## WNi4 [Immm]
MACE-MPA-0 (machine-learned potential) results
GH: 87.86 GPa
VRH Young's modulus: 231.8 GPa
Γ-point frequency of the computational cell's topmost phonon branch: 219.7 1/cm
Poisson's ratio (Voigt–Reuss–Hill average): 0.319
vL (polycrystal): 5.320 km/s
speed of sound (shear waves, polycrystal): 2.741 km/s
observed: WNi4 (alloy, Fm-3m): Young's modulus = 253 GPa (film, nanoindentation)

## Mo2Ni3Pt3 [R-3m], 1/1 superlattice
hybrid DFT (HSE06) results
remark: doubtful: it includes the strain energy of another functional's geometry
heat of formation: -0.05 eV per atom

## rutile-type CaBr2 [P42/mnm]
WC results
mean atomic volume: 33.1 Å³/atom
observed: CaBr2 (Pnnm): volume = 32.74 Å³/atom (diffraction)

## HfSSe, sheet, two layers, parallel, Se over S
DFT (PBEsol) results
calculated E_gap: 0.73 eV

## SnS2 (tin(IV) sulfide) [I-42d]
mBJ results
remark: doubtful
hole conductivity effective mass (directional harmonic mean): 1.098 mₑ

## ordered Si0.5Ge0.5S2 [I-4], 1/1 superlattice
evGW0@r2SCAN results
calculated E_gap: 4.43 eV

## Ca2Sn2AsP [P4mm]
mBEEF results
mean atomic volume: 26.8 Å³/atom

## MgAgHf2Zr2Pd2 [P4mm], 1/1 superlattice
PET-MAD-S 1.6 (machine-learned potential) results
heat of formation: -0.38 eV per atom

## BaCuAs [P63/mmc]
DFT (r2SCAN) results
average DOS within approximately ±0.4 eV of the Fermi level: 0.122 states/eV per atom

## ordered Mg0.5Zn0.5O [P3m1], 1/1 superlattice
optB86b-vdW results
GH: 43.13 GPa
VRH Young's modulus: 116.4 GPa
Poisson's ratio (Voigt–Reuss–Hill average): 0.349
vL (polycrystal): 6.661 km/s
speed of sound (shear waves, polycrystal): 3.205 km/s
θD from elastic constants: 468.1 K

## ordered Mg0.5Zn0.5Se [P-421m], 2/2 superlattice
DFT (r2SCAN) results
hole conductivity effective mass (directional harmonic mean): 0.839 mₑ

## orthorhombic digallium triselenide [Imm2]
AFQMC results
cohesive energy of the solid: 3.450 eV per atom
observed: Ga2Se3 (phase not stated): cohesive energy = 3.37 eV per atom (heats of formation)

## Ta4FeCo [I422]
hybrid DFT (HSE06) results
average DOS within approximately ±0.4 eV of the Fermi level: 0.650 states/eV per atom

## PtNi4 [I4/m]
DFT (PBEsol) results
mean atomic volume: 11.4 Å³/atom

## Y2Co4SiGe [C2/m], 2/2 superlattice
DFT (r2SCAN) results
remark: doubtful
heat of formation: -0.47 eV per atom

## AlCo2 [Fd-3m]
MS1 results
remark: doubtful: the run may have ended in a false, metastable or unconverged electronic or spin state
average DOS within approximately ±0.4 eV of the Fermi level: 0.931 states/eV per atom
spin polarization near EF: 2.00 %
maximum spin magnetic moment on a single atom: 0.913 μB